Calculated properties

DFT-HSE06 gives triclinic TlC4O2F2 (space group #2) (under uniaxial strain of +1.5% in the [010] direction) (remark: doubtful: it relaxed to a cell whose proportions differ from the given one's by over 8%) a theoretical direct gap E_g,dir of 4.602 eV, an energy relative to the unstrained structure of -0.007 meV/atom and a longitudinal stress in uniaxial tension (+) or compression (−) of 0.084 GPa.
Experimentally, CS2 (Cmce) at ambient pressure has a highest zone-centre phonon of 1530 cm⁻¹ (ATR infrared). MACE-MPA-0+D3(BJ) (machine-learned potential) predicts that orthorhombic CS2 (space group #62) (under an applied pressure of 1 GPa) (remark: doubtful: it relaxed to a cell whose proportions differ from the given one's by over 8%; without LO-TO splitting) has an ω_max(Γ) of 1540 1/cm.
Experiment gives MgSiO3 (enstatite, Pbca) a formation enthalpy of -1549 kJ/mol (298 K). DFT-r2SCAN gives high-pressure clinoenstatite (MgSiO3) (space group C2/c) an enthalpy of formation of -3.11 eV per atom.
MACE-MPA-0+D3(BJ) (machine-learned potential) gives KCO2H (space group Cmcm) a V/N of 14.4 Å^3/atom.
DFT-r2SCAN predicts that AsNO (space group I212121) has a bulk modulus K of 46 GPa.
When unstrained InSe (rhombohedral, R3m) is measured, a = 4.015 Å and the density is 5.59 g/cm³. HSE06+D3 predicts that gamma-InSe (space group R3m) (+1.2% biaxial strain in the (10-10) plane) has a cell parameter a of 4.026 Å, a unit-cell parameter c of 26.00 Å, a mass per unit volume of 5.246 g cm⁻³, a mean nearest-neighbour distance of 2.640 Å, a shortest Se–neighbor distance in the first coordination shell of 2.639 Å and a distance from selenium to the furthest atom in its first coordination sphere of 2.647 Å.
OFR2 gives InGaBi2 (space group Amm2) (remark: doubtful: it includes the strain energy of another functional's geometry) a ΔE relative to the I-42d configuration of 8.644 meV/atom.
DFT-HSE06 predicts that tetragonal Al4TaC5 (space group #87) has an electronic density of states near the Fermi level (within about 0.2 eV) of 0.394 states/eV per atom.
DFT-PBEsol predicts that tetragonal CaLaAg (space group #107) has a bulk modulus K of 33 GPa.
DFT-r2SCAN predicts that HfPd (space group P4/nmm) (-3% biaxial strain in the (110) plane) has a V/N of 17.5 Å^3/atom.
AM05 gives tetragonal Ag5Cu (space group #123) a V/N of 15.9 Å^3/atom.
HISS+SOC gives trigonal Sr2YO3 (space group #164) (P3m1 ordered phase, 17% dissimilar pairs) an electronic density of states near the Fermi level (within about 0.4 eV) of 0.162 states/eV per atom.